Calculated properties

compound  symmetry  system  method  remark  result  experiment
tetragonal Nb$_{2}$Ni$_{9}$Cu  #123  vanadium-for-Nb substitution, 1 out of 8  r2SCAN  -  unit-cell parameter a 3.597 Å; c lattice constant 10.66 Å; mean dopant-site bond length (CN = 12) 2.502 Å; volumetric strain based on volume per atom -0.846 %  -
monoclinic Mg$_{2}$Cd$_{2}$ZnTe$_{5}$  #8  Se-for-Te substitution ($\mathrm{Se_{Te}}$) (site 1 of 5), 1 out of 15  HSE06  doubtful: it includes the strain energy of another functional's geometry  substitutional energy -0.58 eV  -
HfRh2Zn  Fm-3m  neutral H interstitial, 32-atom cell, from the pure elements  r2SCAN  -  E$_{form}$ 0.63 eV  -
monoclinic WSTe  #8  neutral S-site vacancy ($\mathrm{V_{S}}$) (site 3 of 4), cell size N$_{atoms}$ = 24  r²SCAN+rVV10  -  average outward relaxation of the first-neighbor shell around the defect -0.101 Å; maximum host-atom displacement 0.199 Å  -
orthorhombic GaAl$_{3}$AsSb$_{3}$  #38  neutral H interstitial defect ($\mathrm{H_{i}}$), cell size N$_{atoms}$ = 32  LDA  -  theoretical ε(lowest unoccupied) − ε(highest occupied) 0.000 eV  -
triclinic Mg$_{4}$Zn$_{2}$CoNiF$_{16}$  #2  -  TPSS  -  magnetic moment 0.21 Bohr magnetons per atom  -
infinite-layer CaCuO$_{2}$  -  Nb-for-Cu substitution ($\mathrm{Nb_{Cu}}$), 1 out of 8  PBEsol  -  substitutional energy -3.33 eV  -
tetragonal Ti$_{3}$Te$_{2}$  #139  isolated sheet, 1-layer  r²SCAN+rVV10  -  theoretical band gap 0.00 eV  -
triclinic Sn$_{4}$Ge$_{4}$SeS$_{7}$  #1  -  rev-vdW-DF2  -  formation energy from the elements -0.48 eV atom⁻¹  -
tetragonal Y$_{3}$ScAl$_{4}$  #123  -  PBEsol  -  bulk modulus 70 GPa  -
orthorhombic ordered AlP$_{0.5}$As$_{0.5}$  #21  -  LDA  -  theoretical largest gap near E$_{F}$ 1.304 eV; theoretical ε(lowest unoccupied) − ε(highest occupied) 1.304 eV  -
rhombohedral In$_{3}$FeIr$_{4}$O$_{14}$  #166  -  r2SCAN  doubtful: the cell and its end members may not have kept one structure  In$_{2}$Ir$_{2}$O$_{7}$–Fe$_{2}$Ir$_{2}$O$_{7}$ mixing energy (Fd-3m endmembers as reference) -6.327 meV/atom  -
tetragonal FePd$_{3}$  #139  (100) face, 7.7 Å slab  PBEsol+DMFT  -  largest lasting magnetic moment of any d shell in the paramagnetic regime 3.070 μ_B; largest instantaneous d-electron local moment 3.155 μ_B  -
cubic magnesium silicide  -  W-for-Mg substitution ($\mathrm{W_{Mg}}$), 1 out of 32  DSH  doubtful: the moment doesn't fit the electron count, so bands are partly filled on this k-mesh  theoretical ε(lowest unoccupied) − ε(highest occupied) 0.000 eV; net spin magnetisation per cell 0.750 μ_B; largest single-site spin moment (m$_{max}$) 0.725 μ_B  -
monoclinic Ba$_{5}$SnS$_{6}$  #12  -  PET-OMat-S (machine-learned potential)  -  lowest zone-centre optic mode frequency (negative when imaginary) -46.31 1/cm  -
monoclinic PbCd$_{2}$Se$_{3}$  #15  -  MACE-MPA-0 (machine-learned potential)  without LO-TO splitting  highest optical phonon frequency at Γ 143 1/cm  -
trigonal Pt$_{8}$Ag  #162  (0001) face, 20.4 Å slab  SevenNet-l3i5 (machine-learned potential)  -  surface energy 1.32 J/m²  -
orthorhombic dicalcium cuprate  #71  (100) face, 9.7 Å slab  PBEsol+U  -  density of electronic states g(E) within roughly 0.2 eV on either side of the Fermi level 0.214 states/eV per atom  -
tetragonal Hf$_{2}$Nb$_{2}$Zn  #139  (110) face, 9.4 Å slab  PBEsol  -  theoretical band gap 0.00 eV  -
Ca2PtSi  R3m  neutral Si-on-Pt antisite, 28-atom cell  mBEEF  -  density of electronic states g(E) within roughly 0.4 eV on either side of the Fermi level 0.593 states/eV per atom  -
trigonal YAgAl  #157  Pb-for-Ag substitution ($\mathrm{Pb_{Ag}}$) (next to 6 Al and 3 Y), 1 out of 9  LDA  doubtful: it includes the strain energy of another functional's geometry  substitutional energy 0.72 eV  -
AuIn2  Fm-3m  Y substituting for Au, 1 in 8  MS0  -  substitutional energy 1.72 eV  -
rhombohedral Co$_{2}$Ni$_{3}$  #166  (10-11) face, 8.4 Å slab  PBEsol+DMFT  -  largest lasting magnetic moment of any d shell in the paramagnetic regime 1.552 μ_B; largest instantaneous d-electron local moment 1.851 μ_B; quasiparticle mass enhancement 1/Z 3.094  -
rhombohedral zirconium diselenide  #166  isolated sheet, 3-layer slab  N12-SX  -  EA 4.95 eV  ZrSe2 (P-3m1): electron affinity 5.02 eV ((001) face, photoemission threshold minus known band gap)